{"formula": "rock salt yttrium mononitride", "case": "-0.8% uniaxial strain along [110]", "experiment": "unstrained YN (Fm-3m): volume 14.65 Å³/atom (diffraction)", "xc": "PBEsol", "mean atomic volume [Å³ per atom]": 14.2}
{"formula": "lead iron tantalate (Pb2FeTaO6)", "sg": "Fm-3m", "case": "+2% uniaxial strain along [111]", "xc": "SevenNet-l3i5 (machine-learned potential)", "remark": "not the ground state", "mean atomic volume [Å³ per atom]": 13.3}
{"formula": "orthorhombic tridymite (SiO2)", "sg": "C2221", "case": "-2.4% biaxial strain in the (001) plane", "experiment": "unstrained SiO2 (C2221): volume 15.08 Å³/atom (diffraction)", "xc": "Tersoff (force field)", "mean atomic volume [Å³ per atom]": 15.3}
{"formula": "HfTiSi8C10", "sg": "Cm", "xc": "PBE", "mean atomic volume [Å³ per atom]": 11.3}